Computed values

At the DFT (r2SCAN) level, tetragonal BaLa2ZnO5 (I4/mcm, tetragonal) (on the r2SCAN+D4 structure) shows an electronic permittivity of 4.46.

According to DFT-PBE, Ca4PrO(BO3)3 (Cm) has an electronic permittivity of 3.21.

In experiments on PbTe (Fm-3m), the electronic permittivity is 34 (NaCl type, 4.2 K, from magnetoplasma fit, n-type, strip-line magnetoplasma spectroscopy). According to HSE06+D3, rocksalt PbTe has an electronic permittivity of 24.1.

According to DFT-PBEsol, triclinic Ag6Mo10O33 (P-1, triclinic) (remark: it relaxed far from the starting structure) has an electronic permittivity of 5.61.

At the RPBE level, orthorhombic TlTiO(PO4) (Pna21, orthorhombic) shows an electronic permittivity of 4.25.

At the r²SCAN0 level, tremolite (Ca2Mg5Si8O22(OH)2) shows an electronic permittivity of 2.50.

In the lab, BeO (P63mc) shows an electronic permittivity of 2.95 (square of refractive index). At the r²SCAN with independent particles and r²SCAN's gap level, wurtzite BeO (on the r2SCAN structure) shows an electronic permittivity of 2.93.

When Bi2S3 (Pnma) is measured, the electronic permittivity is 10.9 (orthorhombic). According to BLYP, bismuthinite (Bi2S3) (remark: it relaxed far from the starting structure) has an electronic permittivity of 8.65.

In experiments on RbI (Fm-3m), the electronic permittivity is 2.6 (square of refractive index). According to hybrid DFT (HSE06), NaCl-type RbI (on the r2SCAN+rVV10 structure) (remark: on the structure from r²SCAN+rVV10) has an electronic permittivity of 2.68.

Measurements on GaP (F-43m) find an electronic permittivity of 9.08. At the revPBE+D3 level, zincblende GaP (F-43m, cubic) shows an electronic permittivity of 10.1.

According to DFT-PBEsol, cubic Ba2YTaO6 (Fm-3m, cubic) has an electronic permittivity of 4.68.

According to HSEsol, rocksalt CaS (Fm-3m, cubic) has an electronic permittivity of 4.56.

According to r²SCAN+D3, β-K2CrO4 has an electronic permittivity of 2.74.

According to RPBE, Na2W2O7 (Cmce) has an electronic permittivity of 3.04.

In the lab, CuAlO2 (R-3m) shows an electronic permittivity of 5.1 (single crystal, in the basal plane, fit to refractive-index dispersion from interference fringes). According to B3LYP, delafossite CuAlO2 (R-3m, rhombohedral) has an electronic permittivity of 4.45.

At the DFT (LDA) level, 1:2 ordered perovskite Ba3MgTa2O9 shows an electronic permittivity of 4.68.

At the r²SCAN with independent particles and HSE06's gap level, gahnite (ZnAl2O4) (on the r2SCAN structure) shows an electronic permittivity of 3.02.

When AgI (F-43m) is measured, the electronic permittivity is 4.9 (zincblende). According to DFT (LDA), cubic AgI (F-43m, cubic) has an electronic permittivity of 5.93.

At the PBE+D3 level, monazite-(Nd) (NdPO4) shows an electronic permittivity of 3.52.

As measured, MgAl2O4 (Fd-3m) has an electronic permittivity of 2.96 (square of refractive index). According to BLYP, MgAl2O4 spinel (Fd-3m, cubic) has an electronic permittivity of 3.02.

According to r²SCAN0, orthorhombic PrScO3 has an electronic permittivity of 4.08.

According to RPBE, orthorhombic CsPbBr3 (Pnma) has an electronic permittivity of 3.94.

According to DFT-PBE, orthorhombic LiMgVO4 (Cmcm, orthorhombic) has an electronic permittivity of 3.57.

As measured, TlBr (Pm-3m) has an electronic permittivity of 5.34 (290 K). According to DFT (r2SCAN), CsCl-type TlBr (on the r2SCAN+rVV10 structure) has an electronic permittivity of 5.67.